Simulation summary

FeSi-type MnSi, (0 0 1)-oriented surface, 6.8 Å film by PBEsol → DOS near EF (about ±0.2 eV) 0.618 states/eV per atom, spin polarization near the Fermi level -33.65 %, largest local magnetic moment (spin contribution) 2.767 Bohr magnetons
rock-salt TiN by MS2 → DOS near EF (about ±0.2 eV) 0.406 states/eV per atom, average Fermi velocity 7.385 10⁵ m/s
rhombohedral AuAgAl (R3m, #160) by PBEsol → DOS near EF (about ±0.2 eV) 0.251 states/eV per atom, average Fermi velocity 10.51 10⁵ m/s
MnCoSn (P63/mmc), (11-20) surface, 4.3 Å film by PBEsol → DOS near EF (about ±0.2 eV) 0.871 states/eV per atom, spin polarization near the Fermi level -21.65 %, largest local magnetic moment (spin contribution) 3.063 Bohr magnetons
Pd2GeSi (Pmn21) by revPBE → DOS near EF (about ±0.2 eV) 0.264 states/eV per atom
FeB-type YNi, (0 0 1)-oriented surface, 13.5 Å film by PBE (remark: doubtful: the k-mesh, or the interpolation on it, may be too coarse) → DOS near EF (about ±0.2 eV) 0.690 states/eV per atom
hexagonal Laves phase TaCr₂, (101̄0)-oriented surface, 8.4 Å film by PBEsol (remark: doubtful) → DOS near EF (about ±0.2 eV) 1.258 states/eV per atom
trigonal MnCo₂ (P3̄m1, #164), (0001)-oriented surface, 11.8 Å film by LDA (remark: doubtful) → DOS near EF (about ±0.2 eV) 1.579 states/eV per atom
Hf₄PtCd, (100)-oriented slab, about 12 Å thick ({001} on the underlying tetragonal axes), with Ta for the outermost Hf by PBE → DOS near EF (about ±0.2 eV) 1.210 states/eV per atom
orthorhombic MoVTe₄ (Pmma, #51), isolated sheet, 1 layer by LDA → DOS near EF (about ±0.2 eV) 0.686 states/eV per atom
NbRu2Al (Fm-3m), (110) surface, 4.3 Å film by r2SCAN+rVV10 → DOS near EF (about ±0.2 eV) 0.685 states/eV per atom
hexagonal PtAu (P6̄m2, #187), (112̄0)-oriented surface, 5.6 Å film by PBEsol → DOS near EF (about ±0.2 eV) 0.923 states/eV per atom
VSi₂, (0001)-oriented slab, about 10 Å thick, with Nb for the outermost V by PBEsol (remark: doubtful) → DOS near EF (about ±0.2 eV) 0.720 states/eV per atom
Ta2NbIr (Fm-3m), (110) surface, 4.5 Å film by r²SCAN → DOS near EF (about ±0.2 eV) 1.035 states/eV per atom
hexagonal NbSe₂ (P6₃/mmc, #194), isolated sheet, 4 layers by PBE+D3(BJ) → DOS near EF (about ±0.2 eV) 0.899 states/eV per atom
TiNbGe2Si2 (C2), (100) surface, 4.3 Å film by PBEsol → DOS near EF (about ±0.2 eV) 0.498 states/eV per atom
rhombohedral PtCoOSe (R3m, #160), (112̄0)-oriented surface, 9.4 Å film by PBE → DOS near EF (about ±0.2 eV) 0.820 states/eV per atom
trigonal IrRh₂ (P3̄m1, #164), (112̄0)-oriented surface, 6.8 Å film by PBE → DOS near EF (about ±0.2 eV) 1.738 states/eV per atom
rhombohedral LiFe₆Ge₄ (R3̄m, #166), (0001)-oriented surface, 12.8 Å film by PBEsol → DOS near EF (about ±0.2 eV) 0.800 states/eV per atom, largest local magnetic moment (spin contribution) 2.016 Bohr magnetons
PtPdSi2 (P21/m), (010) surface, 7.2 Å film by PBE → DOS near EF (about ±0.2 eV) 0.367 states/eV per atom
Cu2Sb-type MnAlGe (P4/nmm) by r²SCAN → DOS near EF (about ±0.2 eV) 0.340 states/eV per atom, spin polarization near the Fermi level 38.76 %, largest local magnetic moment (spin contribution) 2.399 Bohr magnetons [measured: ordered moment = 1.4 μB (powder, for Mn, neutron diffraction)]
cubic MnS₂ (Pa3̄, #205), (0 0 1)-oriented surface, 10.9 Å film by PBEsol → DOS near EF (about ±0.2 eV) 0.764 states/eV per atom, spin polarization near the Fermi level -54.94 %, largest local magnetic moment (spin contribution) 2.770 Bohr magnetons
orthorhombic TaNbCS (Imm2, #44), (0 1 0)-oriented surface, 7.9 Å film by PBEsol → DOS near EF (about ±0.2 eV) 0.602 states/eV per atom
rock-salt InAs (Fm-3m) by PW91 → DOS near EF (about ±0.2 eV) 0.629 states/eV per atom, average Fermi velocity 7.807 10⁵ m/s